First-principles data

Task: estimate the r2SCAN result for CaZn5O6 (space group P3m1, No. 156) (remark: doubtful: the cell is unstable against strain in DFT).
Answer: C11 183.9 GPa, C12 109.0 GPa, C13 98.58 GPa, C33 200.6 GPa and C44 -10.16 GPa

Task: estimate the bond-order (force field) result for wurtzite CdSe (space group P63mc, No. 186) (+1.6% equibiaxial strain in (11-20), other strain components zero).
Answer: frequency of the lowest Γ-point optical mode (negative values denote imaginary frequencies) 56.87 cm-1

Q: What does PET-OMat-S+D3(BJ) (machine-learned potential) give for GaB3N2P2 (space group Imm2, No. 44)?
A: The frequency of the lowest Γ-point optical mode (negative values denote imaginary frequencies) is 22.19 cm-1.

Q: What does AM05 give for monoclinic NaOH?
A: The volume is 10.9 Å3/atom.
Experiment gives NaOH (P21/m) a volume of 10.98 Å³/atom (diffraction).

Q: What does PET-MAD-S 1.6 (machine-learned potential) give for ordered Ta0.4Nb0.6N (space group Cm, No. 8)?
A: The K_0 is 280 GPa.

Task: estimate the PBE result for Ba2PbTiO6 (space group Fm-3m, No. 225).
Answer: electron effective mass m* 0.38 m_e

Task: estimate the PBEsol result for ordered Sn0.25Ge0.75O2 (space group Cmmm, No. 65) (uniaxial ε_[001] = -4.5%, ε_⊥ = 0).
Answer: electron effective mass m* 0.22 m_e

Q: What does PBEsol give for Ga3Al2As4Sb (space group R3m, No. 160)?
A: The volume is 24.0 Å3/atom.

Task: estimate the LAK result for BaCaTi2O6 (space group P4/mmm, No. 123) (with the lattice vectors of BaCaHf2O6) (remark: doubtful).
Answer: hole eff. mass (directional harmonic avg.) 1.370 m_e

Task: estimate the MACE-MPA-0 (machine-learned potential) result for YScLa2O6 (space group P21/c, No. 14).
Answer: G_VRH 66.51 GPa, Young's modulus (Voigt–Reuss–Hill average) 173.2 GPa, ν_H 0.302, longitudinal acoustic velocity (polycrystalline average) 6.350 km s⁻¹, S-wave velocity of the polycrystalline material 3.383 km s⁻¹ and Debye temperature from elastic wave velocities 461.4 K

Q: What does EAM (force field) give for hcp Ag (ε_biax = +0.75% in the (0001) plane) (remark: without LO-TO splitting)?
A: The top zone-centre optical mode is 172 cm-1.

Q: What does MACE-MPA-0 (machine-learned potential) give for WTa5Cr2N8 (space group C2/m, No. 12)?
A: The G_VRH is 157.5 GPa, the Young's modulus (Voigt–Reuss–Hill average) is 411.5 GPa, the ν_H is 0.306, the longitudinal acoustic velocity (polycrystalline average) is 6.530 km s⁻¹, the S-wave velocity of the polycrystalline material is 3.452 km s⁻¹ and the Debye temperature from elastic wave velocities is 529.0 K.

Q: What does rVV10 give for WReTe4 (space group P-6m2, No. 187) (0.5 GPa)?
A: The magnetic moment is 0.09 μB per atom.

Q: What does MACE-MPA-0 (machine-learned potential) give for Li3Zn2 (space group R-3m, No. 166)?
A: The volume is 15.3 Å3/atom.

Task: estimate the MACE-MPA-0 (machine-learned potential) result for GaLuO3 (space group R3).
Answer: volume 12.1 Å3/atom

Q: What does PBE+D3(BJ) give for CrO3 (space group Ama2, No. 40) (uniaxial strain ε = -1.5% along [001])?
A: The frequency of the lowest Γ-point optical mode (negative values denote imaginary frequencies) is 76.00 cm-1, the ⟨ε_∞⟩ is 4.205 and the polarization-averaged long-wavelength refractive index is 2.050.
When CrO3 (Ama2) is measured, the refractive index is 1.874 (film, at 564 nm).

Q: What does PBE give for Hg3Sn (space group C2/m, No. 12)?
A: The calculated band-gap energy is 0.00 eV.

Task: estimate the LDA result for ordered ReS1.5Se0.5 (space group P3m1, No. 156).
Answer: near-Fermi-level density of states (DOS, window half-width ≈ 0.2 eV) 0.744 states/eV per atom

Q: What does PBE give for a sheet of FeSe (-1.5% biaxial strain in its plane) (remark: doubtful)?
A: The mean nearest-neighbour distance is 2.300 Å, the distance between the outermost atomic planes is 2.835 Å, the minimum distance from Fe to its nearest neighbors is 2.300 Å and the longest Fe–neighbour distance in the first coordination sphere is 2.562 Å.

Task: estimate the PBE+D4 result for sinoite (Si2N2O).
Answer: volume 11.8 Å3/atom
As measured, it has a volume of 11.70 Å³/atom (diffraction).

Q: What does PBE give for TaSi2 (space group P6/mmm, No. 191)?
A: The N(E_F) is 0.402 states/eV per atom and the average Fermi velocity is 8.912 10⁵ m/s.

Q: What does PBEsol give for CdBe3S3Se (space group P3m1, No. 156)?
A: The hole eff. mass (directional harmonic avg.) is 0.692 m_e, the G_VRH is 40.41 GPa, the Young's modulus (Voigt–Reuss–Hill average) is 103.4 GPa, the C11 is 127.6 GPa and the C12 is 47.74 GPa.

Q: What does PBE give for HfV2H4 (space group I41/a, No. 88) (ε_biax = -1% in the (001) plane)?
A: The near-Fermi-level density of states (DOS, window half-width ≈ 0.4 eV) is 0.487 states/eV per atom, the strain-induced change in total energy is 1.228 meV per atom and the mean biaxial stress (tension positive) is -2.257 GPa.

Q: What does PBE give for SrPtIn2 (space group Cmcm, No. 63) ([001]–[100] shear strain: +4.5%)?
A: The near-Fermi-level density of states (DOS, window half-width ≈ 0.2 eV) is 0.442 states/eV per atom, the strain-induced change in total energy is 7.873 meV per atom and the σ_shear is 2.213 GPa.

Task: estimate the PBEsol result for MgZrRuZn (space group F-43m, No. 216).
Answer: near-Fermi-level density of states (DOS, window half-width ≈ 0.2 eV) 0.673 states/eV per atom and average Fermi velocity 4.155 10⁵ m/s

Q: What does PBE+D3 give for Ag2PbSnS4 (space group C2/m, No. 12) (uniaxial ε_[100] = +1.6%, ε_⊥ = 0)?
A: The near-Fermi-level density of states (DOS, window half-width ≈ 0.2 eV) is 0.221 states/eV per atom.

Q: What does optB86b-vdW give for ScAlO3 (space group R3c, No. 161) (+1.6% equibiaxial strain in (0001), other strain components zero)?
A: The calculated band-gap energy is 4.60 eV.

Q: What does PET-OMat-S (machine-learned potential) give for Ni3Sn2Sb2 (space group C2/m, No. 12)?
A: The volume is 18.5 Å3/atom.

Task: estimate the PET-OMat-S (machine-learned potential) result for ordered HgS0.6Se0.4 (space group Cm, No. 8).
Answer: K_0 45 GPa

Task: estimate the PBE+D3(BJ) result for ordered MoS0.25Se1.75 (space group Cm, No. 8) (uniaxial strain ε = +1.6% along [010]).
Answer: calculated band-gap energy 0.70 eV

Task: estimate the MACE-MPA-0+D3(BJ) (machine-learned potential) result for HfZrS3Se (space group P3m1, No. 156) (+3.6% equibiaxial strain in (0001), other strain components zero).
Answer: strain-induced change in total energy 26.75 meV per atom and mean biaxial stress (tension positive) 4.811 GPa

Q: What does PBE+U give for Ca2AsVO6 (space group Cmc21)?
A: The largest atomic spin magnetic moment is 1.860 μB.